gamma-titanium aluminide, -1% [001] uniaxial strain by r2SCAN => atomic volume 16.0 Å³ per atom
Hf-Zr-Li-Ag compound HfZrLiAg [P4mm, #99] by optB86b-vdW => atomic volume 19.3 Å³ per atom
Ag-Al compound Ag2Al [Cmc21, #36] by MACE-MPA-0 (machine-learned potential) => atomic volume 17.4 Å³ per atom
Zn2GaPN4 [I-4, #82] by LDA => atomic volume 10.4 Å³ per atom
silica (SiO2) [C2, #5], -2.4% biaxial strain parallel to (010) by LDA => atomic volume 12.8 Å³ per atom; vs expt.: unstrained SiO2 (P3121): volume = 12.58 Å³/atom (diffraction)
NaTl2NbSe4 (sodium thallium niobium selenide) [I-42m, #121] by PBEsol => atomic volume 28.0 Å³ per atom
BaAgCuAs2 (barium silver copper arsenide) [I-4m2, #119] by PBEsol => atomic volume 21.1 Å³ per atom
rock-salt BaO [Fm-3m] by rigid-ion Morse (force field) => atomic volume 20.8 Å³ per atom
Ba4N2HI [R-3m, #166], +2.25% [0001] uniaxial strain by PET-MAD-S 1.6 (machine-learned potential) => atomic volume 28.1 Å³ per atom
Y-Co-Ga compound YCo4Ga [F-43m, #216] by PBEsol => atomic volume 13.2 Å³ per atom
RbPN2 [I4/mcm, #140] by LDA => atomic volume 18.5 Å³ per atom
LaPdGe2Si [I4mm, #107], -2% biaxial strain parallel to (100) by r2SCAN => atomic volume 19.2 Å³ per atom